Simulation summary

- rhombohedral Hf<sub>4</sub>AuCu<sub>2</sub>Ga [No. 166]: HSE (remark: without LO-TO splitting) ω<sub>max</sub>(Γ) 200 cm^-1
- cubic LiNbRuGe [No. 216]: PET-OMat-S+D3(BJ) (machine-learned potential) (remark: without LO-TO splitting) ω<sub>max</sub>(Γ) 441 cm^-1
- CoIr2Al4 [C2/m]: SevenNet-l3i5 (machine-learned potential) (remark: without LO-TO splitting) ω<sub>max</sub>(Γ) 377 cm^-1
- rock-salt yttrium monoselenide: GGA-PBEsol (remark: without LO-TO splitting) ω<sub>max</sub>(Γ) 213 cm^-1
- WMo7 [Fm-3m]: EAM (force field) (remark: without LO-TO splitting) ω<sub>max</sub>(Γ) 211 cm^-1
- tetragonal Ni<sub>3</sub>Sb [No. 139]: GGA-PBEsol (remark: without LO-TO splitting) ω<sub>max</sub>(Γ) 256 cm^-1
- triclinic C<sub>5</sub>H<sub>10</sub>N<sub>2</sub>NiO<sub>8</sub> [No. 2]: r2SCAN+rVV10 (remark: without LO-TO splitting) ω<sub>max</sub>(Γ) 3541 cm^-1
- tetragonal TaPt<sub>2</sub>Al<sub>3</sub> [No. 123]: PET-OMat-S (machine-learned potential) (remark: without LO-TO splitting) ω<sub>max</sub>(Γ) 324 cm^-1
- monoclinic CrRh<sub>2</sub> [No. 8]: MACE-MPA-0 (machine-learned potential) (remark: without LO-TO splitting) ω<sub>max</sub>(Γ) 240 cm^-1
- hexagonal YRu [No. 194]: HSE (remark: without LO-TO splitting) ω<sub>max</sub>(Γ) 331 cm^-1
- tetragonal U<sub>2</sub>OsC<sub>2</sub> [No. 139], (001) in-plane biaxial strain of +1.2%: GGA-PBEsol (remark: without LO-TO splitting) ω<sub>max</sub>(Γ) 651 cm^-1
- rock-salt scandium nitride, +1% (001) biaxial strain, out-of-plane dimension fixed: r²SCAN (remark: without LO-TO splitting) ω<sub>max</sub>(Γ) 309 cm^-1 [experiment: ScN (Fm-3m): highest zone-centre phonon 340.7 cm⁻¹ (film, spectroscopic ellipsometry)]
- tetragonal Au<sub>2</sub>CuTiTe<sub>4</sub> [No. 121]: GGA-PBEsol (remark: without LO-TO splitting) ω<sub>max</sub>(Γ) 271 cm^-1
- tetragonal ordered Ge<sub>0.5</sub>SiSn<sub>0.5</sub>C [No. 119]: PET-OMat-S (machine-learned potential) (remark: without LO-TO splitting) ω<sub>max</sub>(Γ) 610 cm^-1
- monoclinic SrCdSCl<sub>2</sub> [No. 10]: rVV10 (remark: without LO-TO splitting) ω<sub>max</sub>(Γ) 247 cm^-1
- hexagonal Hf<sub>3</sub>Zr<sub>3</sub>FeSb<sub>2</sub> [No. 189]: PET-OMat-S (machine-learned potential) (remark: without LO-TO splitting) ω<sub>max</sub>(Γ) 198 cm^-1